Simulation summary

Within PBEsol, the (100) surface of SnGeSi4 (Imm2) (8.1 Å film, hydrogen-capped) is found to have an electron affinity of 3.6 eV. D019 Ti3Sn (0001) (P63/mmc, No. 194) (slab thickness = 9.4 Å) was studied in RPBE, where its work function equals 3.8 eV. Within PBEsol, Cs2KGaCl6 (F-43m, No. 216) is found to have a highest zone-centre vibration of the computed cell of 307.1 cm⁻¹. Within rVV10, a nanosheet of GeBi2S2Te2 (R3m, No. 160) (1-layer-thick film) is found to have a mean distance to the nearest neighbour of 2.886 Å, a height between the outermost atoms of 11.06 Å and a lattice constant a of 4.192 Å. Within PBE, P at the O position (P_O) (5-fold site) in ZrGeO4 (F222, No. 22) (5% P-doped, at a (110) biaxial strain of +1.5% (ordered structure's axes)) is found to have a net spin moment of the cell of 1 μB and a largest spin moment on one atom of 0.579 μB. SnGeSeTe (0 1 0) (R3m, No. 160) (slab thickness = 4.2 Å) was studied in PW91, where its calculated smallest direct gap equals 0.944 eV. Within HSE06@PBE, rhombohedral GeTe is found to have a calculated band gap of 0.6 eV. As measured, it has an optical gap of 0.5 eV. A nanosheet of CdCl2-type CdBr2 (N = 2 layers) was studied in r²SCAN+D4, where its electron affinity equals 3.9 eV. Within PBEsol, Cl at the N position (Cl_N) (site 3 of 4) in WMoN2 (P3m1, No. 156) (substitution level 1/16) (remark: doubtful) is found to have a substitution energy of 4.5 eV. Within PBEsol, a neutral As antisite on the Al site (As_Al) (site 2 of 2) in GaAl3Sb2As2 (Amm2, No. 38) (supercell size: 32 atoms, reference: pure elements) is found to have a formation energy of 1.6 eV. Within PET-OMAD-S (machine-learned potential), GeSi4C (11-20) (P3m1, No. 156) (slab thickness = 3.6 Å) is found to have a surface energy of 0.8 J/m2. Within PBE, alpha-Ta2C (P-3m1) is found to have a density of states within about 0.2 eV of the Fermi level of 0.237 states/eV per atom and a mean Fermi velocity of 4.449 10⁵ m/s. Within r²SCAN+D3(BJ)-ATM, a nanosheet of NbMoSe4 (Cm, No. 8) (N = 3 layers) is found to have a work function of 5.7 eV. A nanosheet of litharge (PbO) (N = 2 layers) was studied in rev-vdW-DF2, where its electron affinity equals 2.5 eV. Within PBE, Fe at the Ir position (Fe_Ir) in pyrite IrS2 (substitution level 1/8) (remark: doubtful) is found to have a density of states within about 0.4 eV of the Fermi level of 0.678 states/eV per atom. Within PBE, trigonal BaSi2 (P-3m1) is found to have a lattice constant a of 4.082 Å and a lattice constant c of 5.349 Å. As measured, it has a = 4.047, c = 5.33 Å (experimental value quoted from Evers). Within PW91, Mg7Zn (P-6m2, No. 187) (remark: doubtful: it includes the strain energy of another functional's geometry) is found to have an energy of mixing from Mg and Zn in the P63/mmc structure of -7.832 meV/atom. Within LDA, Au2PbP2 (Cmcm) is found to have a density of states within about 0.2 eV of the Fermi level of 0.314 states/eV per atom. Within SevenNet-0 (machine-learned potential), Sn at the Al position (Sn_Al) in AlInGa2O6 (R3, No. 146) (substitution level 1/4) is found to have a substitution energy of 4.1 eV. Within rev-vdW-DF2, RuCoNiGe6 (1 1 0) (Imm2, No. 44) (slab thickness = 13.1 Å) is found to have a calculated band gap of 0.0 eV. A neutral Cu antisite on the In site (Cu_In) (site 2 of 2) in LiCuIn2Se4 (I-4, No. 82) (32-atom simulation cell) was studied in PBE, where its mean outward shift of the defect site's first shell of neighbours equals -0.180 Å and its largest shift of a host atom equals 0.185 Å. InBiGaAlSb4 (1 0 0) (I-4, No. 82) (slab thickness = 9.6 Å) was studied in PBEsol (remark: doubtful: the cell's symmetry or starting geometry may have kept it from a lower structure), where its surface energy equals 0.4 J/m2. Within HSE06, GeSi3O8 (C2, No. 5) is found to have a calculated widest gap near the Fermi level of 6.840 eV and a calculated gap between filled and empty levels of 6.840 eV. Within MACE-MPA-0 (machine-learned potential), Sn2SiGeO8 (Immm, No. 71) is found to have a shear modulus (Hill average) of 113.0 GPa, a Young's modulus (Hill average) of 286.3 GPa, a highest zone-centre vibration of the computed cell of 777.2 cm⁻¹ and an energy of mixing from SnGeO4 and SnSiO4 in the Cmmm structure of 2.442 meV/atom. The (100) surface of GeSiO4 (P-421m) (6.5 Å film) was studied in HSE06@PBE, where its ionization potential equals 9.9 eV. Within PBE, Co2Cu (C2/m, No. 12) is found to have a lattice constant a of 9.373 Å, a lattice constant b of 2.557 Å, a lattice constant c of 5.842 Å, a density of 8.929 g/cm³, a mean distance to the nearest neighbour of 2.451 Å and a β of the conventional cell of 105.5 °. Within PBE+D3(BJ), P substituting for Te in CuBiOTe (P4/nmm) (1 in 8) is found to have a density of states within about 0.4 eV of the Fermi level of 0.185 states/eV per atom. fergusonite YNbO4 (C2/c) was studied in PBEsol, where its volume equals 12 Å³/atom. Experiment gives YNbO4 (C2/c) a volume of 12.22 Å³/atom (diffraction). Ba2CaB2O6 (1 0 0) (C2/m, No. 12) (slab thickness = 8.4 Å) was studied in AM05 (remark: doubtful: it includes the strain energy of another functional's geometry), where its surface energy equals 0.9 J/m2. A nanosheet of Sn3PbO4 was studied in r²SCAN+rVV10 (remark: doubtful), where its ionization potential equals 5.8 eV. As at the S position (As_S) (next to 6 Mg) in Cd4Mg2S3Se3 (P-3m1, No. 164) (substitution level 1/9) was studied in PBE, where its lattice constant a equals 3.938 Å, its lattice constant c equals 19.16 Å, its mean distance from the doped site to its 6 nearest neighbours equals 2.753 Å and its change in volume per atom equals 0.957 %. GeSe (R3m, No. 160) was studied in rVV10, where its volume equals 25 Å³/atom. Experiment gives GeSe (Pnma) a volume of 22.91 Å³/atom (diffraction).